First-principles data

Zr2MoAu (#123), under +1.5% shear between [100] and [001] by HSE06 => calculated energy band gap 0.00 eV
Sr3SiO (#74) by HSE06 => average volume per atom 25.5 Å^3/atom [experiment: Sr3SiO (Pnma): volume 25.54 Å³/atom (diffraction)]
Pt3Pd (#65) by AM05 => electronic DOS in a window of about ±0.2 eV centered on the Fermi energy 1.819 states/eV per atom, avg. Fermi velocity vF 3.304 10⁵ m/s
ZnLaAg2 (#166) by HSE06 => bulk elastic modulus 61 GPa
rock-salt CdS (Fm-3m), +2% biaxial strain in the (001) plane, other dimensions held by PET-OMat-S (machine-learned potential) => E_strained − E_unstrained 7.766 meV per atom, mean biaxial stress (tension positive) 2.892 GPa
Zr3Ti6CN2 (#12) by SCAN+rVV10 => average volume per atom 15.3 Å^3/atom
Mg2HgZn2S5 (#119), at 1.5 GPa by PBEsol (remark: without LO-TO splitting) => highest Γ-point phonon frequency 397 cm-1
Hf3Zn2Ga (#123) by PET-OMat-S (machine-learned potential) => average volume per atom 18.2 Å^3/atom
AuHg2AlS4 (I-42m), on the lattice of AgHg2AlS4 by HSE06 => frequency of the lowest Γ-point optical mode (negative values denote imaginary frequencies) -28.61 cm-1
K2AgF3 (#71) by r2SCAN => E_f -2.32 eV atom⁻¹
CdGaAsS (#160), biaxial ε∥ = +1%, (0001) plane by r2SCAN => average volume per atom 24.3 Å^3/atom
SrMgPtGe2 (#119), biaxial ε∥ = +2.25%, (001) plane by BEEF-vdW => electronic DOS in a window of about ±0.2 eV centered on the Fermi energy 0.379 states/eV per atom, E_strained − E_unstrained 6.572 meV per atom, mean biaxial stress (tension positive) 2.155 GPa
In4AlN3Sb2 (#8) by LDA => calculated energy band gap 0.00 eV
V4Mo (#166), at 16 GPa by GW (G0W0 from PBEsol) => calculated energy band gap 0.00 eV
TiNiGa (#189) by PBEsol => electronic DOS in a window of about ±0.4 eV centered on the Fermi energy 0.625 states/eV per atom
Li2ThGeSeS3 (#6) by r2SCAN => average volume per atom 22.2 Å^3/atom
TiRuAl2 (#225) by PBEsol+SOC => calculated energy band gap 0.00 eV
Mg2C3 (#58) by PBEsol => static k value 10.8
MgSn2Se2Te (#156) by HSE06 (remark: doubtful) => calculated energy band gap 0.22 eV
LaPtSiN (P4/nmm) by PBEsol => electron-phonon resistivity at 300 K 31.2 μΩ cm
M'-type YTaO4, biaxial ε∥ = +2%, (100) plane by PBEsol => average volume per atom 12.4 Å^3/atom [experiment: unstrained YTaO4 (P2/c): volume 12.22 Å³/atom (diffraction)]
NbAsP (#12), under +1.2% shear between [001] and [010] by r2SCAN => average distance from each atom to its closest neighbor 2.546 angstrom, distance from arsenic to the closest atom in its first coordination shell 2.400 angstrom, first-shell As bond distance (max.) 2.781 angstrom
CdMgSSe (R3m), +0.75% biaxial strain in the (0001) plane by PET-OMat-S+D3(BJ) (machine-learned potential) => E_strained − E_unstrained 0.785 meV per atom, mean biaxial stress (tension positive) 0.656 GPa
In5Ni (#123) by PET-OMat-S (machine-learned potential) => E_f 0.00 eV atom⁻¹